Simulation summary

We ran PBE on hcp cadmium (+1.5% equibiaxial strain in (10-10)) and found that its mean Fermi velocity is 12.13 10⁵ m/s, its Drude plasma energy (mean over directions) is 8.130 eV, its resistivity times mean free path, ρλ (mean over directions) is 10.65 10⁻¹⁶ Ω m² and its mean in-plane stress, positive in tension is 1.463 GPa. When zircon-type LuPO4 (I41/amd) (at 3 GPa) is calculated with PET-OMAD-S (machine-learned potential) (remark: without LO-TO splitting), the highest zone-center phonon frequency is 1041 cm-1. When LuPO4 (I41/amd) at ambient pressure is measured, the highest zone-centre phonon is 1067 cm⁻¹ (295 K, micro-Raman). We ran PBEsol on cesium silver bismuth bromide double perovskite and found that its Poisson's ratio (Hill average) is 0.340, its longitudinal speed of sound in a polycrystal is 2.806 km/s, its transverse speed of sound in a polycrystal is 1.380 km/s and its elastic Debye temperature is 141.0 K. We ran PET-MAD-S 1.6 (machine-learned potential) on CaCN2 (R-3m) and found that its volume is 14.7 Å³/atom. Experimentally, it has a volume of 14.54 Å³/atom (diffraction).